Computed values

When a sheet of HfSSe (space group P-3m1) (4 layers) is calculated with LDA, the VBM depth below vacuum is 5.80 eV.
We ran HSE06@PBE on a free-standing 2D crystal of Sb4S3Se3 (space group Pmc21, No. 26) (1 layer) (remark: doubtful) and found that its VBM depth below vacuum is 5.82 eV.
When a sheet of In6Te5S is calculated with HSE06 (remark: doubtful), the VBM depth below vacuum is 5.89 eV.
We ran SCAN on a sheet of BN (space group P-6m2) (2 layers) (remark: doubtful) and found that its VBM depth below vacuum is 6.11 eV.
We ran PBE+D3(BJ) on a free-standing 2D crystal of hexagonal gallium telluride (2 layers) and found that its VBM depth below vacuum is 4.89 eV. In the lab, GaTe (C2/m) shows an ionisation energy of 4.95 eV.
We ran HSE06 on a thin (111)-oriented layer of strontium fluoride (about 10 Å thick, with Cl for the outermost F) and found that its VBM depth below vacuum is 9.60 eV.
When a free-standing 2D crystal of Pt4SeS7 (space group P3m1, No. 156) (3 layers) is calculated with HSE03 (remark: doubtful), the VBM depth below vacuum is 5.83 eV.
When the (11-20) GaAlPSb surface (space group R3m, No. 160) (6.1 Å film) is calculated with PBE, the VBM depth below vacuum is 5.02 eV.
When the (110) zinc blende SiGe surface (space group F-43m, No. 216) (3.9 Å film, hydrogen-capped) is calculated with optB88-vdW, the VBM depth below vacuum is 5.26 eV.
We ran WC on the (110) In2NP surface (space group Pmc21, No. 26) (13.3 Å film) and found that its VBM depth below vacuum is 5.08 eV.
When the (11-20) Cd2SeTe surface (space group P3m1, No. 156) (6.8 Å film) is calculated with WC, the VBM depth below vacuum is 5.44 eV.
When the (11-20) In2CS surface (space group R3m, No. 160) (5.8 Å film) is calculated with WC, the VBM depth below vacuum is 4.70 eV.
When the (11-20) surface of SnSi3 (space group P3m1) (6.0 Å film, hydrogen-capped) is calculated with HSE06, the VBM depth below vacuum is 5.54 eV.
We ran PW91 on the (11-20) wurtzite gallium arsenide surface (6.0 Å film) and found that its VBM depth below vacuum is 5.36 eV. In the lab, GaAs (F-43m) shows an ionisation energy of 5.47 eV (vacuum-cleaved surface).
We ran PBE+D3(BJ) on a free-standing 2D crystal of W2MoS4Se2 (space group Cm, No. 8) (1 layer) (remark: doubtful) and found that its VBM depth below vacuum is 5.79 eV.
We ran PBE+D4 on the (110) CsCl-type potassium chloride surface (8.1 Å film) and found that its VBM depth below vacuum is 5.53 eV. As measured, KCl (Fm-3m) has an ionisation energy of 8.72 eV (photoelectric threshold).
We ran PBE0@PBE on the (100) HInO2 surface (space group Pmn21, No. 31) (8.3 Å film) and found that its VBM depth below vacuum is 7.89 eV.
When the (001) zirconia surface (space group Pnma, No. 62) (4.8 Å film) is calculated with PBEsol, the VBM depth below vacuum is 5.95 eV.
We ran PBE on a sheet of Bi2Sb2SeTe5 (remark: doubtful) and found that its VBM depth below vacuum is 5.24 eV.
When a free-standing 2D crystal of Bi2Te2S (space group R-3m, No. 166) (1 layer) is calculated with HSE06@PBE, the VBM depth below vacuum is 5.74 eV.
When the (110) GaAlAs2 surface (space group Pmn21, No. 31) (7.2 Å film) is calculated with PBEsol, the VBM depth below vacuum is 4.44 eV.
We ran PBEsol on the (10-10) surface of wurtzite ZnO (space group P63mc) (11.2 Å film) and found that its VBM depth below vacuum is 5.85 eV. In the lab, the (10-10) surface of ZnO (P63mc) shows an ionisation energy of 7.82 eV ((10-10) face).
When the (10-10) MgZnO2 surface (space group R-3m, No. 166) (4.4 Å film) is calculated with LDA, the VBM depth below vacuum is 3.98 eV.
We ran PBEsol on a thin (100)-oriented layer of hafnium oxide (about 9 Å thick, with Ti for the outermost Hf) and found that its VBM depth below vacuum is 5.81 eV.
We ran r2SCAN+D4 on the (110) surface of CdO (space group F-43m) (5.5 Å film) and found that its VBM depth below vacuum is 5.69 eV.
When the (11-20) GaScN2 surface (space group R3m, No. 160) (8.3 Å film) is calculated with PBE, the VBM depth below vacuum is 4.22 eV.
When the (10-11) InGaO3 surface (space group R-3, No. 148) (8.6 Å film) is calculated with PBE+D3(BJ), the VBM depth below vacuum is 6.16 eV.
When a free-standing 2D crystal of InGaSe2 (space group R3m, No. 160) (1 layer) is calculated with PBE0@PBE (remark: doubtful), the VBM depth below vacuum is 6.67 eV.
When a sheet of Ge2Sb4SeTe7 (space group Cm) (1 layer) is calculated with LDA (remark: doubtful), the VBM depth below vacuum is 5.16 eV.
When a free-standing 2D crystal of Sb4SSe2Te3 (space group Cm, No. 8) (3 layers) is calculated with LDA (remark: doubtful), the VBM depth below vacuum is 5.37 eV.
We ran PBE on a free-standing 2D crystal of Bi2OSe2 and found that its VBM depth below vacuum is 5.35 eV.
We ran HSE06 on a free-standing 2D crystal of Sc2Sb2Se4TeS (remark: doubtful) and found that its VBM depth below vacuum is 5.17 eV.